First-principles data

PBEsol run on intermetallic FeRh₂Al (P4/mmm, No. 123), cell parameters taken from FeRh₂In finished: calculated energy gap = 0.0 eV
LDA run on cobalt platinum nickel silicide CoPt₃Ni₂Si₃ (Imm2, No. 44), uniaxial strain ∥ [001]: +0.5% finished: calculated energy gap = 0.0 eV
HISS run on intermetallic HfPdAgAl (F-43m, No. 216) finished: calculated energy gap = 0.0 eV
B1WC run on SrMg2Sb2O8 (R-3) finished: calculated energy gap = 3.5 eV
HSE06 run on Cr₄Cd₂CAs (P-3m1, No. 164) (remark: not the ground state; doubtful) finished: calculated energy gap = 0.0 eV
HSE06 run on intermetallic MnNi₃Co₃Pt (P4mm, No. 99) (remark: doubtful: the cell isn't fully relaxed) finished: calculated energy gap = 0.0 eV
PBEsol+D3 run on MgHgGe₂P₄ (I-4, No. 82), uniaxial strain ∥ [001]: +2.4% finished: calculated energy gap = 1.1 eV
HSE06 run on PtSbS (P2₁3, No. 198), P = 4 GPa finished: calculated energy gap = 0.0 eV; vs experiment: PtSbS (P213) at ambient pressure: band gap = 0 eV (a metal, no gap)
B3PW91 run on YIn3Ge4O14 (R-3m) finished: calculated energy gap = 3.8 eV
PBEsol run on Ga₃BPAs₂Sb (P1, No. 1) finished: calculated energy gap = 0.4 eV
LDA run on Kr (Im-3m) finished: calculated energy gap = 6.8 eV; vs experiment: Kr (solid): band gap = 11.6 eV (direct)
PBEsol0 run on K₄F₃Br (Pmmm, No. 47) finished: calculated energy gap = 6.4 eV
r2SCAN run on CaRhS3 (Cmcm) finished: calculated energy gap = 0.0 eV
HSE06 run on O3-NaScO₂, sheared by +6.75% between the [0001] and [1-100] axes finished: calculated energy gap = 5.8 eV
evGW@r2SCAN run on Ba₄BiTe₂I (I4/mmm, No. 139) finished: calculated energy gap = 1.6 eV
evGW0@r2SCAN run on chalcopyrite ZnSiAs2 (I-42d), -3.6% biaxial strain in the (110) plane, other dimensions held finished: calculated energy gap = 1.4 eV; vs experiment: unstrained ZnSiAs2 (chalcopyrite, I-42d): band gap = 1.7 eV (300 K, direct)
r2SCAN run on indium aluminum antimonide In₃AlSb₄ (P2/m, No. 10) finished: calculated energy gap = 0.0 eV
DD-r2SCANH run on cesium scandium silver fluoride Cs₂ScAgF₆ (Fm-3m, No. 225) finished: calculated energy gap = 8.1 eV
HSE06 run on Sn₄SbAs₂ (P1, No. 1) finished: calculated energy gap = 0.0 eV
LDA run on lead tin selenide PbSnSe₂ (Amm2, No. 38) finished: calculated energy gap = 0.4 eV
LDA run on WRhCoCu (F-43m), on the lattice of NbRhCoCu finished: calculated energy gap = 0.0 eV
HSE12 run on nickel zinc arsenide NiZnAs (F-43m, No. 216) finished: calculated energy gap = 0.0 eV
rMS-RPBEl run on antiperovskite Sr₃GeO (Pnma, No. 62), uniaxial strain ∥ [010]: -2.4% finished: calculated energy gap = 0.5 eV
PBEsol run on iridium mercury telluride IrHgTe₄ (P2/m, No. 10) finished: calculated energy gap = 0.0 eV
r2SCAN0 run on BaTa2Se2S4 (Cm), at 1 GPa finished: calculated energy gap = 2.6 eV
r2SCAN run on orthorhombic BeSiN₂ finished: calculated energy gap = 5.8 eV
DD-r2SCANH run on C12H16NiO2S8 (P-1) finished: calculated energy gap = 1.5 eV
HSE06+D3(BJ) run on Ge₂Sn₃S₆Se₄ (P3m1, No. 156) finished: calculated energy gap = 0.9 eV
HSE06 run on AgCuAl2Se4 (Pmm2) finished: calculated energy gap = 1.8 eV
AM05 run on niobium silicide Nb₃Si₂ (P4/mbm, No. 127) finished: calculated energy gap = 0.0 eV
r2SCAN+SOC run on TiNbAs (P4/nmm) finished: calculated energy gap = 0.0 eV
optPBE-vdW run on intermetallic EuNi (Cmcm, No. 63), cell parameters taken from EuPd finished: calculated energy gap = 0.0 eV